DFT (PBEsol) predicts that AsN3Nb2Ta2 (Pmm2, no. 25) has a bulk modulus of 285 GPa.
DFT (PBEsol) predicts that CdNb2O6 (cadmium metaniobate) (C2/m, no. 12) has a bulk modulus of 112 GPa.
Stillinger-Weber (force field) predicts that Zn8S6SeTe (R3m) has a bulk modulus of 100 GPa.
HSE06 hybrid DFT predicts that BaCuLaO4 (I4mm, no. 107) (remark: doubtful: it relaxed to a cell whose proportions differ from the given one's by over 8%) has a bulk modulus of 111 GPa.
PET-OMat-S (machine-learned potential) gives AlInLa (P6_3/mmc, no. 194) a bulk modulus of 53 GPa.
HSE06 hybrid DFT gives GeNi2PdSi2 (P4mm, no. 99) a bulk modulus of 152 GPa.
HSE06 hybrid DFT predicts that C2GaSnZr4 (P-6m2, no. 187) has a bulk modulus of 140 GPa.
DFT (PBEsol) gives Mg2N4TaTi (P2/m, no. 10) a bulk modulus of 220 GPa.
HSE06 hybrid DFT gives Zr2Co (I4/mmm) a bulk modulus of 111 GPa. As measured, Zr2Co (tetragonal CuAl2-type, I4/mcm) has a bulk modulus of 100 GPa (303 K, high-pressure synchrotron XRD).
PET-OMat-S (machine-learned potential) predicts that AgCuP2Sr2 (P-6m2, no. 187) has a bulk modulus of 54 GPa.
DFT (PBEsol) gives Ti3N4 (titanium(IV) nitride) (R-3m, no. 166) a bulk modulus of 235 GPa. In experiments on Ti3N4 (I-43d), the bulk modulus is 290 GPa (X-ray P-V equation of state in a diamond anvil cell).
PET-OMAD-S (machine-learned potential) predicts that NPdTi2 (R3m, no. 160) has a bulk modulus of 189 GPa.
MACE-MPA-0+D3(BJ) (machine-learned potential) predicts that ScGaAl2N4 (P2/m) has a bulk modulus of 220 GPa.
PET-OMat-S (machine-learned potential) gives Hf3InIr6Mg2 (Immm, no. 71) a bulk modulus of 186 GPa.
r2SCAN meta-GGA predicts that CaLa2SnO6 (R3) has a bulk modulus of 106 GPa.
SevenNet-l3i5 (machine-learned potential) gives BaEu4Li (P4/mmm) a bulk modulus of 9 GPa.